First-principles data

TaW2N3 (space group #187) (ε_biax = +2% in the (0001) plane, all other strains zero) was studied in GGA-PBEsol, where its DOS within ~0.2 eV of EF equals 0.443 states/eV per atom.

α-GaPO4 (space group P3121) was studied in GGA-PBEsol (remark: doubtful: it includes the strain energy of another functional's geometry), where its energy relative to the C2221 phase equals -9.02 meV per atom.

Within GGA-PBEsol, CuAu-ordered Ga2PAs (remark: without LO-TO splitting) is found to have a highest optical phonon frequency at Γ of 344 cm⁻¹.

Within GGA-PBEsol, Fe3Ni2 (space group C2/m) (-2.25% uniaxial strain along [001], other dimensions held) is found to have a total magnetic moment per atom of 1.70 Bohr magnetons per atom. Measurements on unstrained Fe0.6Ni0.4 (alloy, Fm-3m) find a saturation moment per atom of 1.8 μB (experimental value quoted from Swartzendruber et al.).